Simulation summary

Within WC, an isolated sheet of SnGeS2Se2 (uniaxially strained by +1% along a shortest lattice vector) is found to have an ionization energy of 5.88 eV.

VReS2Te2 (space group No. 187) (ε_biax = +0.75% in the (0001) plane) was studied in rev-vdW-DF2, where its density of states within about 0.2 eV of the Fermi energy equals 0.735 states/eV per atom, its E_strain equals 1.263 meV atom⁻¹ and its avg. in-plane stress (+ = tension) equals 1.106 GPa.

Mg5Zn3S4Se4 (space group No. 8) (constrained to the Cd5Zn3S4Se4 lattice) was studied in r²SCAN, where its average electron effective mass equals 0.21 m_0.

An isolated sheet of Ge2MoCrS6 was studied in PBE (remark: not the ground state), where its vacuum work function equals 5.18 eV.

Within PBEsol, Hf2CN (space group No. 166) (under biaxial strain of +1% in the (0001) plane, other dimensions fixed) is found to have a nearest-neighbor distance averaged over all atoms of 2.286 Å, a shortest bond length from C to its first coordination sphere of 2.282 Å and a d_max from C to its first coordination shell of 2.282 Å.

ordered Sn0.25Si0.75 (space group No. 160) (constrained to the GeSi3 lattice) was studied in PBE (remark: without LO-TO splitting), where its highest optical phonon frequency at Γ equals 521 1/cm.

ReZn (space group No. 221) (constrained to the MnZn lattice) was studied in PBE, where its density of states within about 0.2 eV of the Fermi energy equals 0.814 states/eV per atom, its avg. Fermi velocity vF equals 5.822 10⁵ m/s, its G_VRH equals 67.33 GPa, its aggregate Young's modulus Y (VRH) equals 186.8 GPa, its elastic stiffness coefficient c11 equals 283.0 GPa and its elastic stiffness coefficient c12 equals 272.8 GPa.

RuAl3Cu2 (space group No. 99) (at 1.5 GPa) was studied in PET-OMat-S (machine-learned potential), where its atomic volume equals 14.0 Å^3/atom.

Within HSE06@PBE, ordered Mg0.5Zn0.5O (space group No. 156) (under uniaxial strain of +1.6% in the [0001] direction) is found to have a calculated minimum direct band gap of 3.417 eV. Measurements on Mg0.5Zn0.5O (alloy, P63mc) find a band gap of 4.5 eV (film).

In3P2As (space group No. 156) was studied in r²SCAN, where its calculated minimum direct band gap equals 0.613 eV.

IrO2 (space group No. 136) was studied in LDA (remark: doubtful: it includes the strain energy of another functional's geometry), where its formation energy per atom equals -1.21 eV atom⁻¹. Measurements on it find a formation enthalpy of -240.2 kJ/mol.

BiNbO4 (space group Pnna) (+3% shear strain between [100] and [010]) was studied in PET-OMat-S (machine-learned potential), where its E_strain equals 1.078 meV atom⁻¹ and its shear stress equals 0.781 GPa.

Within PBEsol, GeSi2O6 (space group C2) (-1.2% uniaxial strain along [001]) is found to have an E_strain of 0.582 meV atom⁻¹ and a uniaxial stress (tension positive) of -1.136 GPa.

Within LDA, HfVTiO6 (space group No. 156) is found to have a calculated bandgap energy of 0.00 eV.

Within PBE, SnWO5 (space group No. 25) is found to have a calculated bandgap energy of 0.79 eV.

HfTi3CN3 (space group No. 38) (constrained to the HfZr3CN3 lattice) was studied in PBEsol, where its nearest-neighbor distance averaged over all atoms equals 2.242 Å and its mean distance between the titanium site and the 6 closest atoms equals 2.282 Å.

Within HSE06@PBE, ordered Al0.25In0.75P (space group No. 215) (under uniaxial strain of -1% in the [110] direction) is found to have a calculated bandgap energy of 1.96 eV. In the lab, Al0.25In0.75P (alloy, P63mc) shows a band gap of 2.05 eV (nanostructure, 300 K, cathodoluminescence).

ZrSe2 (space group P21/c) was studied in PET-OMat-S (machine-learned potential), where its atomic volume equals 24.2 Å^3/atom.

Within PBEsol, Eu2Sc2CAs2 (space group No. 187) is found to have an atomic volume of 23.1 Å^3/atom.

PtSi (space group No. 198) was studied in WC, where its density of states within about 0.2 eV of the Fermi energy equals 0.220 states/eV per atom.

Ba2NbSnO6 (space group No. 123) (ε_biax = -2.25% in the (001) plane) was studied in PBE, where its calculated bandgap energy equals 0.00 eV.

CoCu3Al3 (space group No. 160) (under biaxial strain of +2.4% in the (0001) plane, other dimensions fixed) was studied in PBEsol, where its total magnetic moment per atom equals 0.09 μB/atom.

Within r²SCAN, YVZr2 (space group No. 156) is found to have a total magnetic moment per atom of 0.55 μB/atom.

ordered W0.75Mo0.25O3 (space group No. 25) (ε_biax = +0.8% in the (001) plane) was studied in PET-MAD-S 1.6 (machine-learned potential), where its min. optical phonon freq. at Γ (imag. as negative) equals -196.9 1/cm.